## zinc metasilicate ilmenite
r2SCAN meta-GGA results
lattice constant a: 4.754 Å
unit-cell edge length c: 13.79 Å
lab value: a = 4.746, c = 13.757 Å (ilmenite)

## NiO (R-3m), Rh substituting for Ni, 1 in 14
GGA-PBEsol results
lattice constant a: 2.941 Å
unit-cell edge length c: 7.112 Å
average of the 6 shortest interatomic distances from the doping site: 2.092 Å
relative change in mean atomic volume: 1.615 %

## Ti$_2$AgAl$_5$ (P4/mmm, no. 123)
r2SCAN meta-GGA results
lattice constant a: 4.020 Å
unit-cell edge length c: 7.805 Å

## CsCl-type iron monosilicide, Ir dopant on a Si site, 1 in 16
r2SCAN meta-GGA results
lattice constant a: 2.745 Å
average of the 8 shortest interatomic distances from the doping site: 2.456 Å
relative change in mean atomic volume: 1.937 %

## HfTiSi$_2$O$_8$ (Cm, no. 8)
r2SCAN meta-GGA results
lattice constant a: 11.35 Å
lattice parameter b: 3.637 Å
unit-cell edge length c: 6.989 Å

## La$_3$NbO$_7$ (Cmcm, no. 63)
HSE06 hybrid DFT results
lattice constant a: 11.13 Å
lattice parameter b: 7.575 Å
unit-cell edge length c: 7.769 Å
lab value: a = 11.167, b = 7.629, c = 7.753 Å (diffraction, on the paper's own axes)

## Ta$_3$MoN$_4$ (P2/m, no. 10)
r2SCAN meta-GGA results
lattice constant a: 4.985 Å
lattice parameter b: 2.906 Å
unit-cell edge length c: 5.826 Å

## NbMoS$_2$Se$_2$, As dopant on a S site (next to 1 Mo and 2 Nb) in a sheet, 1 in 12
r2SCAN meta-GGA results
lattice constant a: 3.346 Å
lattice parameter b: 5.812 Å
z$_{max}$ − z$_{min}$ of the atomic positions: 3.457 Å
average of the 3 shortest interatomic distances from the doping site: 2.557 Å
relative variation of the area per atom: 0.037 %

## Ti$_3$Mo$_2$, slab model of the (0001) surface, about 9 Å thick ({111} on the underlying cubic axes)
GGA-PBEsol results
lattice constant a: 4.455 Å
average distance from each atom to its closest neighbor: 2.592 Å
z$_{max}$ − z$_{min}$ of the atomic positions: 7.718 Å

## In$_3$Te$_4$ (C2/m, no. 12)
r2SCAN+D3(BJ) results
lattice constant a: 7.405 Å
lattice parameter b: 4.278 Å
unit-cell edge length c: 13.96 Å
D$_{calc}$: 6.524 g/cm³
average distance from each atom to its closest neighbor: 2.933 Å
mean bond length at the Te site for 3-fold coordination: 2.946 Å

## SnGe$_{11}$ (R3, no. 146), Sb dopant on a Sn site, 1 in 4
r2SCAN meta-GGA results
lattice constant a: 7.029 Å
unit-cell edge length c: 20.09 Å
average of the 4 shortest interatomic distances from the doping site: 2.654 Å
relative change in mean atomic volume: 0.456 %

## MgLa$_2$Al (P4/mmm, no. 123), Si dopant on an Al site, 1 in 8
r2SCAN meta-GGA results
lattice constant a: 3.842 Å
unit-cell edge length c: 7.991 Å
average of the 8 shortest interatomic distances from the doping site: 3.195 Å
relative change in mean atomic volume: -0.533 %

## rock-salt rubidium bromide
r2SCAN meta-GGA results
lattice constant a: 6.928 Å
lab value: a = 6.877 Å (diffraction)

## CdZn$_3$S$_3$Te (P3m1, no. 156), Cu dopant on a Cd site (next to 1 S and 3 Te), 1 in 6
r2SCAN meta-GGA results
lattice constant a: 3.944 Å
unit-cell edge length c: 26.68 Å
average of the 4 shortest interatomic distances from the doping site: 2.474 Å
relative change in mean atomic volume: -2.012 %

## La$_2$VRh$_3$As$_4$ (C222, no. 21), Sb dopant on an As site (site 2 of 3), 1 in 12
r2SCAN meta-GGA results
lattice constant a: 6.178 Å
lattice parameter b: 6.184 Å
unit-cell edge length c: 10.05 Å
average of the 4 shortest interatomic distances from the doping site: 2.560 Å
relative change in mean atomic volume: 1.310 %

## CoCuSn4 (P4/mmm), Fe substituting for Cu, 1 in 4
r2SCAN meta-GGA results
lattice constant a: 4.409 Å
unit-cell edge length c: 6.225 Å
average of the 8 shortest interatomic distances from the doping site: 2.661 Å
relative change in mean atomic volume: -1.895 %